[r2SCAN+rVV10] rhombohedral HfIn₄S₆Se₂ in No. 160: formation energy from the elements = -0.9 eV atom⁻¹
[r2SCAN+rVV10] trigonal AgAl₂CsZn₁₂ in No. 150: formation energy from the elements = 0.0 eV atom⁻¹
[r2SCAN+rVV10] monoclinic Al₂Cu₂S₄Se₆Si₅ in No. 5: formation energy from the elements = -0.6 eV atom⁻¹
[r2SCAN meta-GGA] RbTa8C4O2Se6 in P-3m1: formation energy from the elements = -1.2 eV atom⁻¹
[r2SCAN+rVV10] cubic Al₄Ga₆Ge₃P₁₆Zn₃ in No. 218: formation energy from the elements = -0.5 eV atom⁻¹
[r2SCAN meta-GGA] tetragonal BeCd₄S₅ in No. 82: formation energy from the elements = -0.9 eV atom⁻¹
[r2SCAN meta-GGA] tetragonal Ni₄PtTaTe₂ in No. 139: formation energy from the elements = -0.4 eV atom⁻¹
[r2SCANh] monoclinic AgAl₈Bi₂₂O₄₈Y in No. 6: formation energy from the elements = -1.7 eV atom⁻¹
[r2SCAN meta-GGA] trigonal C₆Hf₃Sb₂Sc₆ in No. 162: formation energy from the elements = -0.9 eV atom⁻¹
[r2SCAN meta-GGA] rhombohedral bismuth monotelluride in No. 166: formation energy from the elements = -0.2 eV atom⁻¹; vs measured: BiTe (P-3m1): formation enthalpy -34 kJ/mol, or -0.1762 eV/atom (298 K, EMF of concentration cells)
[r2SCAN+rVV10] tetragonal CdHg₂MgS₄ in No. 121: formation energy from the elements = -0.7 eV atom⁻¹
[r2SCAN meta-GGA] Be3N2 in Ia-3: formation energy from the elements = -1.2 eV atom⁻¹; vs measured: formation enthalpy -134.5 kcal/mol (298 K)
[r2SCAN+D4] rhombohedral Bi₂C₂Hf₃ in No. 166: formation energy from the elements = -0.8 eV atom⁻¹
[optB86b-vdW] triclinic Al₄CsLiSb₂Te₄ in No. 1: formation energy from the elements = -0.6 eV atom⁻¹
[r2SCAN meta-GGA] orthorhombic AlNOZn in No. 26: formation energy from the elements = -1.7 eV atom⁻¹
[r2SCAN meta-GGA] CaFe3Co2 in P6/mmm: formation energy from the elements = 0.1 eV atom⁻¹